First-principles data

chalcopyrite CuGaSe2 in I-42d | DFT-LDA | average volume per atom 21.0 Å³/atom; vs expt.: volume 21.76 Å³/atom (293 K, diffraction)
Mo (1 1 0) surface, film thickness 8.9 Å | GGA-PBE | computed energy gap 0.00 eV; vs expt.: bulk Mo (Im-3m): band gap 0 eV (a metal, no gap)
matlockite ClFPb (1 0 0) surface, film thickness 4.1 Å | GGA-PBE | electron affinity 3.61 eV
InS in P6$_{3}$/mmc, atomically thin sheet, N = 3 layers | HSE06@PBE | electron affinity 4.49 eV
NbS$_{4}$Sb in P$\bar{6}$m2, Hf dopant on a Nb site ($\mathrm{Hf_{Nb}}$), 1/4 substitution | PBE+D3(BJ) | substitution energy -0.78 eV
GaAlNAs in R3m, neutral As-on-N antisite, 28-atom cell | DFT-LDA | N(E) within ~0.4 eV of E$_{F}$ 0.140 states/eV per atom
KNaLi2Te2 in Pmma, (110) surface, 7.0 Å film | GGA-PBEsol | computed energy gap 1.79 eV
Sc3In2AlN6 in C2/m, (100) surface, 13.5 Å film | GGA-PBE | ionization energy 3.85 eV
C$_{5}$Ge$_{3}$Si$_{4}$Sn$_{4}$ in Pm | optB86b-vdW | N(E) within ~0.4 eV of E$_{F}$ 0.143 states/eV per atom
Al$_{2}$GaInN$_{4}$ (11$\bar{2}$0) surface in P3m1, film thickness 6.5 Å | GGA-PBE | computed energy gap 1.33 eV
ordered Hf$_{0.5}$Zr$_{0.5}$C in R$\bar{3}$m, neutral vacant Hf site ($\mathrm{Va_{Hf}}$), +1% equibiaxial strain in (0001) ∥ cubic {111}, supercell size: 32 atoms, pure elemental reservoirs | MACE-MPA-0 (machine-learned potential) | defect formation energy 8.13 eV
Hg5S4Te in I-4m2, Bi substituting for Te, 1 in 5 | GGA-PBEsol | substitution energy 1.11 eV
In$_{3}$SSe$_{2}$ in Cm, atomically thin sheet, layer count 1 | optB88-vdW (remark: doubtful: it includes the strain energy of another functional's geometry) | formation energy from the elements -0.49 eV per atom
wurtzite CdS | PBE+D3 (remark: doubtful: it includes the strain energy of another functional's geometry) | formation energy from the elements -0.72 eV per atom; vs expt.: formation enthalpy -161.9 kJ/mol (hexagonal)
Ag$_{2}$Pd (1 0 0) surface in C2/m, film thickness 12.7 Å | GGA-PBEsol | E$_{vac}$ − E$_{F}$ 4.54 eV
AsSiTa (1 0 0) surface in P4/nmm, film thickness 8.7 Å | DFT-LDA (remark: doubtful: it includes the strain energy of another functional's geometry) | E$_{surf}$ 2.23 J/m^2
GaK$_{3}$O$_{3}$ in C2/m, Ba dopant on a K site ($\mathrm{Ba_{K}}$) (6-fold site), 1/12 substitution | GGA-PBEsol (remark: doubtful) | average of the 6 shortest interatomic distances from the doping site 2.730 Å
MoS$_{2}$, neutral vacant S site ($\mathrm{Va_{S}}$) in a sheet, 36-atom supercell at +1.5% equibiaxial in-plane strain, sulfur-rich environment | DFT-LDA | defect formation energy 3.29 eV
CuI$_{2}$O$_{2}$Sr$_{2}$ in I4/mmm, atomically thin sheet, layer count 1 | PBE+D3(BJ) (remark: doubtful) | N(E) within ~0.2 eV of E$_{F}$ 0.141 states/eV per atom
B$_{3}$N$_{2}$P (1 0 0) surface in Imm2, film thickness 6.9 Å | DFT-LDA | avg. NN distance r$_{NN}$ 1.587 Å | geometric slab thickness excluding atomic radii 6.315 Å | shortest interatomic contact 1.457 Å
TiRuO4 in P-421m, neutral O vacancy (next to 2 Ru and 1 Ti), 24-atom cell | GGA-PBE | N(E) within ~0.4 eV of E$_{F}$ 0.506 states/eV per atom
Co$_{2}$FeTi in Fm$\bar{3}$m | GGA-PBEsol | net spin moment 1.29 μ_B/atom
B2 NiMn in Pm-3m, (110) surface, 10.3 Å film | vdW-DF-cx | E$_{vac}$ − E$_{F}$ 4.42 eV
Se$_{2}$SnTe$_{2}$W in P$\bar{1}$ | optB88-vdW | N(E) within ~0.4 eV of E$_{F}$ 0.518 states/eV per atom